Calculated properties

PET-MAD-S 1.6 (machine-learned potential) run on NbRuC (space group P3m1) finished: shear modulus (Hill average) = 56.21 GPa, Young's modulus (Hill average) = 156.2 GPa, elastic constant C11 = 303.9 GPa, elastic constant C12 = 221.2 GPa, elastic constant C13 = 175.2 GPa, elastic constant C33 = 361.8 GPa
DFT-LDA run on ordered Al0.5Ga0.5P0.5Sb0.5 (space group Pmc2_1) finished: energy of formation = -0.29 eV/atom
r2SCAN-L run on CdBe5S5Se (space group P3m1) finished: mean electron mass = 0.88 m_e
DFT (PBEsol) run on Sc4Bi3SbSe4 (space group I4mm) finished: density of states within about 0.4 eV of the Fermi level = 0.460 states/eV per atom, shear modulus (Hill average) = 34.64 GPa, Young's modulus (Hill average) = 86.14 GPa, highest zone-centre vibration of the computed cell = 243.0 cm⁻¹, energy of mixing from ScSbSe and ScBiSe in the P4/nmm structure = 1.999 meV/atom, Poisson's ratio (Hill average) = 0.243
r2SCAN meta-GGA run on LaY3Pd4O10 (space group Pm) finished: lattice constant a = 6.476 Å, lattice constant b = 5.511 Å, lattice constant c = 6.485 Å, density = 7.112 g/cm³, mean distance to the nearest neighbour = 2.094 Å, β of the conventional cell = 90.14 °
HSE06 hybrid DFT run on TaNb2HfC4 (space group P3m1) finished: calculated band gap = 0.00 eV
DFT (PBEsol) run on wurtzite zinc telluride, uniaxial strain ∥ [11-20]: +1.5%, transverse dimensions constant finished: calculated smallest direct gap = 1.179 eV; vs experimental value: ZnTe (P63mc): band gap 2.3 eV (nanostructure, micro-photoluminescence of single nanowires at room temperature)
WC run on magnesite (magnesium carbonate), (0001) in-plane biaxial strain of -0.75% finished: mean electron mass = 1.21 m_e
HSE06 hybrid DFT run on MgPd2Cu (space group Fm-3m) finished: volume = 14.4 Å³/atom
HSE06 hybrid DFT run on YAg2Si2 (space group I4/mmm) finished: energy of formation = -0.43 eV/atom
r2SCAN meta-GGA run on SrCo3O4 (space group P4/mmm) (remark: doubtful) finished: bulk modulus = 91 GPa
PBEsol0 run on CaSe2 (space group I4/mcm) finished: calculated band gap = 1.87 eV
r2SCAN meta-GGA run on La2AlSi (space group Amm2) finished: phonon-limited resistivity at 300 K = 85.6 μΩ cm
DFT (PBEsol) run on rock-salt cadmium monoxide, (001) in-plane biaxial strain of +1.2% finished: density of states within about 0.2 eV of the Fermi level = 0.207 states/eV per atom, mean Fermi velocity = 2.275 10⁵ m/s, energy relative to the unstrained cell = 2.248 meV/atom, mean in-plane stress, positive in tension = 2.361 GPa
DFT (PBEsol) run on copper aluminium disulphide (CuAlS2) (space group P6_3/mmc) finished: lowest optical phonon at the zone centre (negative if imaginary) = 22.32 cm⁻¹, mean electronic relative permittivity = 7.083, long-wavelength refractive index (mean over directions) = 2.661; vs experimental value: CuAlS2 (chalcopyrite, I-42d): refractive index 2.4
r2SCAN meta-GGA run on ordered In0.5Al0.5P0.75Sb0.25 (space group R3m) finished: volume = 25.2 Å³/atom
HSE06+D3 run on H (space group P63/mmc), at 4 GPa (remark: doubtful: two programs disagree under rVV10) finished: volume = 6.5 Å³/atom
r2SCAN meta-GGA run on ordered Sc2S0.5Se1.5Te (space group R3m) finished: mean electron mass = 0.71 m_e
DFT (PBEsol) run on Li3YSc2S3Te3 (space group P31m) finished: volume = 24.0 Å³/atom
DFT (PBEsol) run on ordered MgS0.25Te0.75 (space group Cm) (remark: without LO-TO splitting) finished: top optical phonon = 326 cm-1
HISS run on zinc indium selenide (ZnIn2Se4) (space group P-42m), (001) in-plane biaxial strain of +2% (remark: without LO-TO splitting) finished: top optical phonon = 215 cm-1
HSE06 hybrid DFT run on ordered In0.75Al0.25P0.75Sb0.25 (space group R3m) finished: volume = 26.4 Å³/atom
SCAN run on Pb3MgSnS5 (space group R3m) (remark: doubtful: it includes the strain energy of another functional's geometry) finished: energy of formation = -0.75 eV/atom
HSE12+SOC run on NiAuAl2 (space group P3m1) finished: calculated band gap = 0.00 eV